Benchmark for MgTi2O5 (Cmcm)

Formation energy
- calculated, r2SCAN: -3.169 eV/atom
- lab: -2509 kJ/mol, or -3.251 eV/atom (formation enthalpy, 298 K, NIST-JANAF thermochemical tables)
- lab: -2509.3 kJ/mol, or -3.251 eV/atom (formation enthalpy, 298 K, solution calorimetry)
- lab: -2508 kJ/mol, or -3.249 eV/atom (formation enthalpy, powder, 298 K, quoted from thermochemical tables)
- lab: -2508.1 kJ/mol, or -3.2493 eV/atom (formation enthalpy, 298 K)

Bulk modulus
- calculated, r2SCAN: 102 GPa
- lab: 158 GPa (karrooite (pseudobrookite type), disordered cations, K' fixed at 4, high-pressure X-ray diffraction)
- lab: 165 GPa (karrooite, pseudobrookite type, ordered cations, isothermal, K' fixed at 4, high-pressure X-ray diffraction)
- lab: 167 GPa (single crystal, high-pressure single-crystal X-ray diffraction to 8 GPa)